With PBEsol, we obtain for B2 HfCo (#221) (at a pressure of 4 GPa) (remark: not the ground state; doubtful) a largest spin moment on one atom of 0.659 μB and a Drude plasma energy (mean over directions) of 5.894 eV.
Calculations on ZrNbSiN (R3m) with MACE-MPA-0 (machine-learned potential) yield an energy of formation of -0.8 eV per atom.
With PBE+D3(BJ), we obtain for VSe$_{2}$ (#164) a volume of 19 Å³ per atom.
Calculations on Au$_{2}$CuInSn$_{4}$ (#10) with PET-OMat-S (machine-learned potential) (remark: without LO-TO splitting) yield a top optical phonon of 177 cm⁻¹.
With r2SCAN, we obtain for CsCl-type LiAg (Pm-3m) a volume of 16 Å³ per atom. When it is measured, the volume is 15.90 Å³/atom (diffraction).
With optB88-vdW, we obtain for ordered Ta$_{0.5}$Nb$_{0.5}$Te$_{2}$ (#187) (under biaxial strain of -1% in the (0001) plane) a density of states within about 0.2 eV of the Fermi level of 0.977 states/eV per atom.
Calculations on NbNiSi (#216) with AM05 (remark: without LO-TO splitting) yield a top optical phonon of 315 cm⁻¹.
With SevenNet-l3i5 (machine-learned potential), we obtain for Rh3Cu3Sn2 (R-3m) a volume of 15 Å³ per atom.
With r2SCAN, we obtain for NaAuRe$_{2}$O$_{8}$ (#82) (at a pressure of 6 GPa) a mean electron mass of 0.89 electron masses.
With PBE, we obtain for ZrMoSe$_{5}$ (#6) (at a pressure of 2.5 GPa) (remark: doubtful: the cells may differ in a second way, such as a distortion that only some of them made, so their differences needn't come from the stated change) a volume of 25 Å³ per atom.
With PBE, we obtain for Ag5AuIn2 (C222) (-0.8% uniaxial strain along [010]) (remark: doubtful: the k-mesh, or the interpolation on it, may be too coarse) a density of states within about 0.2 eV of the Fermi level of 0.302 states/eV per atom.
With PBE+rVV10L, we obtain for Zr$_{2}$Ta$_{2}$WRe (#12) (remark: doubtful: it includes the strain energy of another functional's geometry) an energy of formation of -0.2 eV per atom.
With GFN1-xTB (tight binding), we obtain for Mo$_{3}$NbS$_{4}$Se$_{4}$ (#156) a density of states within about 0.4 eV of the Fermi level of 0.315 states/eV per atom.
Calculations on tetragonal PbTiO$_{3}$ (#99) (+2.4% uniaxial deformation along [110]) with AM05 yield an energy relative to the unstrained cell of 3.312 meV/atom and a uniaxial stress, positive in tension of 3.252 GPa.
With PBEsol, we obtain for YScSi2O7 (C2) (+2% biaxial strain in the (010) plane) a calculated smallest direct gap of 4.941 eV.
Calculations on In3AsSb2 (P3m1) (+0.5% biaxial strain in the (0001) plane) with PBEsol yield a lattice constant a of 4.535 Å, a lattice constant c of 11.02 Å, a density of 5.608 g/cm³, a mean distance to the nearest neighbour of 2.734 Å, a shortest distance from In to its first shell of neighbours of 2.641 Å and a longest distance from In to its first shell of neighbours of 2.830 Å.